With r²SCAN, we obtain for the barium manganese phosphide BaMn$_{2}$P$_{2}$ in I4/mmm, No. 139 a largest atomic moment of 3.70 μB and a magnetisation of 0.00 T. Experimentally, it has an ordered moment of 4.2 μB (ThCr2Si2-type tetragonal, powder, for Mn, neutron diffraction).